Simulation summary

[PET-OMat-S (machine-learned potential)] Pt3NiGe2Si2 (Pm, monoclinic), ε_biax = +3% in the (001) plane: energy relative to the unstrained cell = 17.32 meV/atom, mean in-plane stress, positive in tension = 5.664 GPa
[PBE+D3(BJ)] TiSn2S4Se2 (P-3m1, trigonal): calculated band gap = 0.2 eV
[PET-OMat-S (machine-learned potential)] MgScGaO4 (R3m), +4.5% uniaxial strain along [0001]: energy relative to the unstrained cell = 11.60 meV/atom, uniaxial stress, positive in tension = 7.106 GPa
[GLLB-SC] Mg5ZnO6 (C2/m, monoclinic): hole mass (harmonic mean over directions) = 1.781 m_e
[MACE-MPA-0 (machine-learned potential)] MgCd2MnS4 (Pm, monoclinic): formation energy = -0.8 eV/atom
[DFT-r2SCAN] ordered Si0.5Ge0.5 (P63/mmc, hexagonal): volume = 18 Å³/atom
[DFT-HSE06] ScBiSb2Te6, nanosheet, +1.5% equibiaxial in-plane strain (remark: doubtful): ionization energy = 5.2 eV
[PBE+D3(BJ)] PbSnPSb (R3m, rhombohedral): mean electron effective mass = 0.36 m_e
[DFT-PBE] C2Ge5Si5 (P3m1): density = 3.963 g/cm³, mean distance to the nearest neighbour = 2.179 Å, lattice constant a = 3.727 Å, lattice constant c = 18.37 Å, mean distance from the C site to its 4 nearest neighbours = 2.150 Å
[PET-OMat-S (machine-learned potential)] In2BSb3 (Imm2, orthorhombic): lowest optical phonon at the zone centre (negative if imaginary) = 41.27 cm⁻¹
[DFT-PBE] MgCr2O4 (I41/amd, tetragonal): volume = 11 Å³/atom; vs lab value: volume = 10.31 Å³/atom (diffraction)
[MACE-MPA-0 (machine-learned potential)] TiHfCN (R3m), +1.2% uniaxial strain along [0001]: volume = 11 Å³/atom